DFT results

SevenNet-0 (machine-learned potential) run on O1 S1 Zn2 (#122) finished: atomic volume = 15.8 A^3/atom
DFT (PBEsol) run on CdHgZn2Te2Se2 (Pm) finished: atomic volume = 28.2 A^3/atom
PET-OMAD-S (machine-learned potential) run on Cd1 O6 Sn1 W1 (#102) finished: atomic volume = 12.4 A^3/atom
WC run on Ba2 La4 O2 Sb3 (#139) finished: atomic volume = 29.9 A^3/atom
MS2 run on Be1 Cd1 P4 Si1 Sn1 (#82) finished: atomic volume = 20.6 A^3/atom
r2SCAN meta-GGA run on Ni3 Rh2 (#71) finished: atomic volume = 12.1 A^3/atom
HSE06 hybrid DFT run on RhAsTe (P213) finished: atomic volume = 19.5 A^3/atom
r2SCAN meta-GGA run on Hf2RhZn (P4/mmm) finished: atomic volume = 17.5 A^3/atom
DFT (PBEsol) run on Co1 Ge4 Pt1 (#166) finished: atomic volume = 16.2 A^3/atom
r2SCAN meta-GGA run on Cu2 Ta1 Ti3 (#123) (remark: doubtful: this method may have relaxed the cell to another structure than the given one) finished: atomic volume = 15.4 A^3/atom
DFT-LDA run on zinc-blende gallium mononitride (#216) finished: atomic volume = 11.1 A^3/atom [experiment: GaN (P63mc): volume = 11.52 Å³/atom (diffraction)]
SevenNet-0 (machine-learned potential) run on SiO2 (C2/m) finished: atomic volume = 8.5 A^3/atom [experiment: SiO2 (P3221): volume = 12.55 Å³/atom (diffraction)]
HSE12s run on Fe10 Mn1 Pt1 (#1) (remark: doubtful: this method may have relaxed the cell to another structure than the given one) finished: atomic volume = 14.3 A^3/atom
MACE-MPA-0 (machine-learned potential) run on La2 Ni1 Sn4 (#38) finished: atomic volume = 26.4 A^3/atom
PET-MAD-S 1.6 (machine-learned potential) run on Sc2GaF9 (P-3m1) finished: atomic volume = 15.3 A^3/atom
r2SCAN meta-GGA run on Ge1 Si2 Sn3 (#119) finished: atomic volume = 27.7 A^3/atom
r2SCAN meta-GGA run on sodium tetrahydridoborate (#137) finished: atomic volume = 8.8 A^3/atom
r2SCAN meta-GGA run on Al4PAsBiSb (Pm) finished: atomic volume = 25.9 A^3/atom
PET-OMAD-S (machine-learned potential) run on copper germanium sulphide (#8) finished: atomic volume = 17.9 A^3/atom
PET-OMAD-S (machine-learned potential) run on Au2 Ba8 P2 S2 Se1 Te1 (#6) finished: atomic volume = 35.2 A^3/atom
r2SCAN meta-GGA run on Hf8 Mo3 Pb4 W1 (#139) finished: atomic volume = 20.3 A^3/atom
r2SCAN meta-GGA run on Ba1 Ir2 O12 Ru2 Sr1 (#5) (remark: doubtful) finished: atomic volume = 14.5 A^3/atom
DFT (PBEsol) run on Pd4MnPt5Ni4 (Amm2) finished: atomic volume = 13.5 A^3/atom
r2SCAN meta-GGA run on Heusler TiCo₂Al finished: atomic volume = 12.2 A^3/atom